{"compound": "V2O3", "space_group": "C2/c", "method": "r²SCAN+U", "bulk modulus [GPa]": 216, "measured": "V2O3 (R-3c): bulk modulus = 197 GPa (powder, synchrotron X-ray diffraction in helium to 18.9 GPa)"}
{"compound": "ordered Mg₇Ga₀.₅Al₀.₅", "space_group": "P-6m2", "method": "r2SCAN", "modulus of rigidity [GPa]": 22, "tensile modulus [GPa]": 56}